Calculated properties

lead zirconate [Cm]
functional: GW (G₀W₀@r2SCAN)
theoretical band gap: 3.4 eV

CuRuHf2 [Fm-3m]
functional: r2SCAN+SOC
volume: 17 Å³ per atom

GaAl2N3 [Immm], -1.6% uniaxial strain along [010]
functional: PET-MAD-S 1.6 (machine-learned potential)
volume: 9 Å³ per atom

CsKMg2As2 [P4mm], on the lattice of CsKMg2P2
functional: LDA
theoretical smallest direct gap: 1.476 eV

GeSi7 [P3m1], lattice parameters set to SnSi7 values
functional: r²SCAN
theoretical band gap: 0.7 eV

TiGeO4 [P21212]
functional: r²SCAN
remark: without LO-TO splitting
top optical phonon: 800 cm⁻¹

AgAs [P-3m1]
functional: HSE12s
density of states within about 0.2 eV of the Fermi level: 0.319 states/eV per atom
mean Fermi velocity: 7.907 10⁵ m/s

PtLiZn [I4mm]
functional: HSE
energy of formation: -0.6 eV per atom

AlInWO6 [P312], +2% biaxial strain in the (10-10) plane, other dimensions held
functional: PBE0
theoretical band gap: 4.3 eV

ZrBi2CaO6 [R3], at 6 GPa
functional: HSE
theoretical band gap: 4.2 eV

C15 V2Ta [Fd-3m]
functional: r²SCAN
volume: 15 Å³ per atom
experimental value: volume = 15.29 Å³/atom (diffraction)

NiRh3Ca2 [R-3m], +1% strain applied along the [1-100] axis
functional: r²SCAN
density of states within about 0.2 eV of the Fermi level: 0.817 states/eV per atom
energy relative to the unstrained cell: 0.732 meV/atom
uniaxial stress, positive in tension: 1.443 GPa

LaRhSn3 [I4mm]
functional: PET-OMAD-S (machine-learned potential)
volume: 24 Å³ per atom

RhLiRb2F6 [Fm-3m]
functional: HSE
theoretical band gap: 4.4 eV

lithium orthovanadate [C2/m]
functional: MACE-MPA-0 (machine-learned potential)
volume: 9 Å³ per atom
experimental value: Li3VO4 (Pmn21): volume = 10.65 Å³/atom (diffraction)

Lu2C3N6 [R-3c], uniaxially strained by +1.6% along [1-100], zero transverse strain
functional: GGA-PBEsol
static permittivity: 9

Al3PtSr [I4mm]
functional: sX-LDA
volume: 20 Å³ per atom

TlSbTeO6 [P312], (0001) in-plane biaxial strain of +2%
functional: r²SCAN
lowest optical phonon at the zone centre (negative if imaginary): 46.31 cm⁻¹
mean electronic relative permittivity: 3.633
long-wavelength refractive index (mean over directions): 1.906
birefringence (extraordinary less ordinary index): -0.100

AuRb2Br [R3m]
functional: HSE
density: 4.242 g/cm³
mean distance to the nearest neighbour: 3.518 Å
lattice constant a: 4.855 Å
lattice constant c: 25.76 Å
mean distance from the Br site to its 6 nearest neighbours: 3.511 Å

silica [Pna2_1]
functional: r²SCAN
remark: without LO-TO splitting
top optical phonon: 1202 cm⁻¹
experimental value: SiO2 (rutile (stishovite), P42/mnm): highest zone-centre phonon = 967 cm⁻¹ (Raman scattering)

Cu2GeSSe2 [Cmc21], +2.4% biaxial strain in the (010) plane
functional: r²SCAN
energy relative to the unstrained cell: 9.333 meV/atom
mean in-plane stress, positive in tension: 2.974 GPa

trigonal silver dicyanamide
functional: HSE06+BSE
binding energy of the lowest direct exciton: 0.700 eV
energy of the lowest bright exciton: 3.871 eV
refractive index at 589 nm with excitons: 2.108

In3BN3P [P3m1], (11-20) in-plane biaxial strain of -1%
functional: r²SCAN
remark: without LO-TO splitting
top optical phonon: 936 cm⁻¹

ZrAgIn2 [P4/mmm]
functional: LDA
density of states within about 0.2 eV of the Fermi level: 0.368 states/eV per atom
mean Fermi velocity: 5.901 10⁵ m/s